Calculated properties

At the DFT-r2SCAN level, Al3PAs2 [I-4m2] (remark: doubtful: two programs disagree under PBEsol) shows a lattice thermal conductivity along the c axis at 300 K of 46.27 W/(m K).
According to DFT-PBEsol, ZnIn2GeO6 [R-3] (remark: doubtful) has a lattice thermal conductivity along the c axis at 300 K of 3.263 W/(m K).
At the DFT-PBEsol level, SnSi3Ge4 [R3m] (remark: doubtful) shows a lattice thermal conductivity along the c axis at 300 K of 13.69 W/(m K).
At the DFT-r2SCAN level, Zn4Mg3S7 [R3m] (remark: doubtful) shows a lattice thermal conductivity along the c axis at 300 K of 11.19 W/(m K).
At the DFT-PBEsol level, PbGe5 [P3m1] (remark: doubtful; metallic, and in good metals electrons carry most of the heat; the lattice part leaves out scattering by electrons, so may be too high) shows a lattice thermal conductivity along the c axis at 300 K of 5.135 W/(m K).
At the DFT-PBEsol level, Ga3CuSb2Te2 [P-4m2] (remark: doubtful) shows a lattice thermal conductivity along the c axis at 300 K of 13.85 W/(m K).
At the DFT-r2SCAN level, Ga2In3As2P3 [R3m] (remark: doubtful) shows a lattice thermal conductivity along the c axis at 300 K of 13.91 W/(m K).
At the DFT-PBEsol level, Al4GaAs3P2 [R3m] (remark: doubtful) shows a lattice thermal conductivity along the c axis at 300 K of 25.79 W/(m K).
At the DFT-r2SCAN level, Al2InSc3N6 [P3m1] (remark: doubtful) shows a lattice thermal conductivity along the c axis at 300 K of 6.549 W/(m K).
According to DFT-r2SCAN, Cd5SeTe4 [I-4] (remark: doubtful) has a lattice thermal conductivity along the c axis at 300 K of 4.721 W/(m K).
According to DFT-PBEsol, Al3InAs4 [R3m] (remark: doubtful) has a lattice thermal conductivity along the c axis at 300 K of 10.73 W/(m K).
At the DFT-PBEsol level, AgCuIn2Se4 [I-42m] (remark: doubtful) shows a lattice thermal conductivity along the c axis at 300 K of 2.351 W/(m K).
At the DFT-PBEsol level, GaAlCu2O4 [P-3m1] (superlattice with a 1 + 1 repeat) (remark: doubtful: two programs disagree under PBEsol) shows a lattice thermal conductivity along the c axis at 300 K of 46.27 W/(m K).
At the DFT-r2SCAN level, AlGaAg2O4 [P-6m2] (remark: doubtful) shows a lattice thermal conductivity along the c axis at 300 K of 21.39 W/(m K).
At the r2SCAN+D3(BJ) level, chloromagnesite (anhydrous magnesium chloride) (remark: doubtful) shows a lattice thermal conductivity along the c axis at 300 K of 1.519 W/(m K).
At the DFT-r2SCAN level, Zn7HgS6Te2 [P3m1] (remark: doubtful) shows a lattice thermal conductivity along the c axis at 300 K of 1.667 W/(m K).
According to DFT-r2SCAN, SnSi5 [I-4m2] (remark: doubtful: two programs disagree under PBEsol) has a lattice thermal conductivity along the c axis at 300 K of 31.91 W/(m K).
At the DFT-r2SCAN level, Zn2Lu2AsSbO2 [P4mm] (remark: doubtful) shows a lattice thermal conductivity along the c axis at 300 K of 1.419 W/(m K).
According to DFT-r2SCAN, Zn4Be4S5Se3 [P3m1] (remark: doubtful) has a lattice thermal conductivity along the c axis at 300 K of 9.658 W/(m K).
At the DFT-PBEsol level, Cd4S3Se [R3m] (remark: doubtful) shows a lattice thermal conductivity along the c axis at 300 K of 7.156 W/(m K).
At the DFT-PBEsol level, InBN2 [P-4m2] (remark: doubtful: two programs disagree under PBEsol) shows a lattice thermal conductivity along the c axis at 300 K of 32.89 W/(m K).
According to DFT-PBEsol, anatase TiO2 [I41/amd] (remark: doubtful: two programs disagree under PBEsol) has a lattice thermal conductivity along the c axis at 300 K of 6.272 W/(m K). Experiment gives TiO2 (I41/amd) a thermal conductivity of 4.3 W/(m K) (film, 345 nm, along c, 295 K, time-domain thermoreflectance).
At the DFT-PBEsol level, Cd5S3Se2 [R3m] (remark: doubtful) shows a lattice thermal conductivity along the c axis at 300 K of 5.245 W/(m K).
At the DFT-r2SCAN level, WZn3N4 [I-42m] (remark: doubtful: two programs disagree under PBEsol) shows a lattice thermal conductivity along the c axis at 300 K of 42.70 W/(m K).